First-principles data

| formula | symmetry | system | method | remark | result | measured |
|---|---|---|---|---|---|---|
| Sr2InAlO5 | #36 | for T = 600 K | DFT-r2SCAN | - | lattice thermal conductivity κ_L in the a direction 4.3 W m⁻¹ K⁻¹; lattice contribution to the b-axis thermal conductivity 1.6 W m⁻¹ K⁻¹; κ_L along c 1.8 W m⁻¹ K⁻¹ | - |
| Y3RuO6 | R-3 | at 300 K | DFT-r2SCAN | - | lattice thermal conductivity κ_L in the a direction 8.4 W m⁻¹ K⁻¹; lattice contribution to the b-axis thermal conductivity 8.4 W m⁻¹ K⁻¹; κ_L along c 6.2 W m⁻¹ K⁻¹ | - |
| MnTe6O13 | R-3 | at 300 K | r²SCAN+U | - | lattice thermal conductivity κ_L in the a direction 1.5 W m⁻¹ K⁻¹; lattice contribution to the b-axis thermal conductivity 1.5 W m⁻¹ K⁻¹; κ_L along c 1.2 W m⁻¹ K⁻¹ | - |
| Ca2(O2)F2 | C2/m | at 300 K | DFT-r2SCAN | - | phonon thermal conductivity 9.5 W m⁻¹ K⁻¹; κ_L (isotopically pure) 9.6 W m⁻¹ K⁻¹; κ_L at 100 nm grain size 7.3 W m⁻¹ K⁻¹; thermal diffusivity α (lattice only) 3.6 mm²/s; isochoric heat capacity Cv 2.65 MJ/(m³ K); anharmonic linewidth/frequency (heat-capacity-weighted, %) 1.9 | - |
| CaLa2PdO6 | #14 | for T = 600 K | DFT-r2SCAN | - | phonon thermal conductivity 1.8 W m⁻¹ K⁻¹; κ_L (isotopically pure) 1.8 W m⁻¹ K⁻¹; κ_L at 100 nm grain size 1.5 W m⁻¹ K⁻¹; thermal diffusivity α (lattice only) 0.62 mm²/s; isochoric heat capacity Cv 2.86 MJ/(m³ K); anharmonic linewidth/frequency (heat-capacity-weighted, %) 5.8 | - |
| NaMnP | #129 | for T = 300 K | DFT-r2SCAN | - | phonon thermal conductivity 6.0 W m⁻¹ K⁻¹; κ_L (isotopically pure) 6.0 W m⁻¹ K⁻¹; κ_L at 100 nm grain size 4.2 W m⁻¹ K⁻¹; thermal diffusivity α (lattice only) 2.9 mm²/s; isochoric heat capacity Cv 2.04 MJ/(m³ K); anharmonic linewidth/frequency (heat-capacity-weighted, %) 1.8 | - |
| Li3Sc(BO3)2 | #14 | for T = 300 K | DFT-r2SCAN | - | lattice thermal conductivity κ_L in the a direction 6.0 W m⁻¹ K⁻¹; lattice contribution to the b-axis thermal conductivity 5.0 W m⁻¹ K⁻¹; κ_L along c 5.6 W m⁻¹ K⁻¹ | - |
| CuGaTe2 | R3m | at 300 K | r²SCAN+rVV10 | metallic, and in good metals electrons carry most of the heat; the lattice part leaves out scattering by electrons, so may be too high | lattice thermal conductivity κ_L in the a direction 10 W m⁻¹ K⁻¹; lattice contribution to the b-axis thermal conductivity 10 W m⁻¹ K⁻¹; κ_L along c 8.6 W m⁻¹ K⁻¹ | CuGaTe2 (I-42d): thermal conductivity 7.4 W/(m K) (300 K); CuGaTe2 (chalcopyrite, I-42d): thermal conductivity 0.064 W/(cm K) |
| In2TiO5 | #62 | for T = 600 K | DFT-r2SCAN | - | lattice thermal conductivity κ_L in the a direction 2.9 W m⁻¹ K⁻¹; lattice contribution to the b-axis thermal conductivity 3.6 W m⁻¹ K⁻¹; κ_L along c 2.6 W m⁻¹ K⁻¹ | - |
| Zn4MnS5 | #156 | for T = 600 K | DFT-r2SCAN | - | lattice thermal conductivity κ_L in the a direction 8.6 W m⁻¹ K⁻¹; lattice contribution to the b-axis thermal conductivity 8.6 W m⁻¹ K⁻¹; κ_L along c 6.1 W m⁻¹ K⁻¹ | - |
| ordered Sc0.125Ga0.875N | #8 | for T = 600 K | DFT-r2SCAN | - | lattice thermal conductivity κ_L in the a direction 36 W m⁻¹ K⁻¹; lattice contribution to the b-axis thermal conductivity 39 W m⁻¹ K⁻¹; κ_L along c 38 W m⁻¹ K⁻¹ | - |
| CuCoGeS4 | #74 | for T = 300 K | DFT-r2SCAN | - | lattice thermal conductivity κ_L in the a direction 12 W m⁻¹ K⁻¹; lattice contribution to the b-axis thermal conductivity 11 W m⁻¹ K⁻¹; κ_L along c 13 W m⁻¹ K⁻¹ | - |
| La2OSe2 | #62 | for T = 300 K | r²SCAN+rVV10 | - | lattice thermal conductivity κ_L in the a direction 0.98 W m⁻¹ K⁻¹; lattice contribution to the b-axis thermal conductivity 3.7 W m⁻¹ K⁻¹; κ_L along c 2.3 W m⁻¹ K⁻¹ | - |
| MnGa2Se2S2 | #1 | for T = 300 K | DFT-r2SCAN | - | lattice thermal conductivity κ_L in the a direction 7.1 W m⁻¹ K⁻¹; lattice contribution to the b-axis thermal conductivity 7.3 W m⁻¹ K⁻¹; κ_L along c 9.9 W m⁻¹ K⁻¹ | - |
| PtS | #84 | for T = 300 K | DFT-r2SCAN | - | phonon thermal conductivity 32 W m⁻¹ K⁻¹; κ_L (isotopically pure) 35 W m⁻¹ K⁻¹; κ_L at 100 nm grain size 13 W m⁻¹ K⁻¹; thermal diffusivity α (lattice only) 15 mm²/s; isochoric heat capacity Cv 2.10 MJ/(m³ K); anharmonic linewidth/frequency (heat-capacity-weighted, %) 0.15 | - |
| ZnGeAsP | #160 | for T = 600 K | DFT-r2SCAN | metallic, and in good metals electrons carry most of the heat; the lattice part leaves out scattering by electrons, so may be too high | lattice thermal conductivity κ_L in the a direction 12 W m⁻¹ K⁻¹; lattice contribution to the b-axis thermal conductivity 12 W m⁻¹ K⁻¹; κ_L along c 5.8 W m⁻¹ K⁻¹ | - |
| Y3O3S | #148 | for T = 600 K | DFT-r2SCAN | - | lattice thermal conductivity κ_L in the a direction 6.5 W m⁻¹ K⁻¹; lattice contribution to the b-axis thermal conductivity 6.5 W m⁻¹ K⁻¹; κ_L along c 4.2 W m⁻¹ K⁻¹ | - |
| ZnCoP2O7 | P21/c | at 600 K | r²SCAN+U | - | phonon thermal conductivity 1.9 W m⁻¹ K⁻¹; κ_L (isotopically pure) 2.0 W m⁻¹ K⁻¹; κ_L at 100 nm grain size 1.8 W m⁻¹ K⁻¹; thermal diffusivity α (lattice only) 0.60 mm²/s; isochoric heat capacity Cv 3.26 MJ/(m³ K); anharmonic linewidth/frequency (heat-capacity-weighted, %) 5.3 | - |
| RhBO3 | #167 | for T = 300 K | DFT-r2SCAN | - | phonon thermal conductivity 63 W m⁻¹ K⁻¹; κ_L (isotopically pure) 63 W m⁻¹ K⁻¹; κ_L at 100 nm grain size 26 W m⁻¹ K⁻¹; thermal diffusivity α (lattice only) 23 mm²/s; isochoric heat capacity Cv 2.72 MJ/(m³ K); anharmonic linewidth/frequency (heat-capacity-weighted, %) 0.56 | - |
| ordered In0.25Ga0.75N | #156 | for T = 600 K | DFT-r2SCAN | - | phonon thermal conductivity 37 W m⁻¹ K⁻¹; κ_L (isotopically pure) 39 W m⁻¹ K⁻¹; κ_L at 100 nm grain size 19 W m⁻¹ K⁻¹; thermal diffusivity α (lattice only) 12 mm²/s; isochoric heat capacity Cv 3.05 MJ/(m³ K); anharmonic linewidth/frequency (heat-capacity-weighted, %) 0.73 | - |
| Mg7SiN6 | #72 | for T = 600 K | DFT-r2SCAN | - | phonon thermal conductivity 4.3 W m⁻¹ K⁻¹; κ_L (isotopically pure) 4.4 W m⁻¹ K⁻¹; κ_L at 100 nm grain size 3.6 W m⁻¹ K⁻¹; thermal diffusivity α (lattice only) 1.3 mm²/s; isochoric heat capacity Cv 3.33 MJ/(m³ K); anharmonic linewidth/frequency (heat-capacity-weighted, %) 4.2 | - |
| scheelite-type YbPO4 | - | for T = 600 K | DFT-r2SCAN | - | phonon thermal conductivity 3.4 W m⁻¹ K⁻¹; κ_L (isotopically pure) 3.4 W m⁻¹ K⁻¹; κ_L at 100 nm grain size 2.8 W m⁻¹ K⁻¹; thermal diffusivity α (lattice only) 1.0 mm²/s; isochoric heat capacity Cv 3.44 MJ/(m³ K); anharmonic linewidth/frequency (heat-capacity-weighted, %) 2.6 | - |
| PdP2 | #15 | for T = 600 K | DFT-r2SCAN | - | phonon thermal conductivity 18 W m⁻¹ K⁻¹; κ_L (isotopically pure) 19 W m⁻¹ K⁻¹; κ_L at 100 nm grain size 9.5 W m⁻¹ K⁻¹; thermal diffusivity α (lattice only) 7.9 mm²/s; isochoric heat capacity Cv 2.35 MJ/(m³ K); anharmonic linewidth/frequency (heat-capacity-weighted, %) 0.86 | - |
| AgGa5Se8 | #111 | for T = 300 K | r²SCAN+rVV10 | - | lattice thermal conductivity κ_L in the a direction 4.0 W m⁻¹ K⁻¹; lattice contribution to the b-axis thermal conductivity 4.0 W m⁻¹ K⁻¹; κ_L along c 1.0 W m⁻¹ K⁻¹ | - |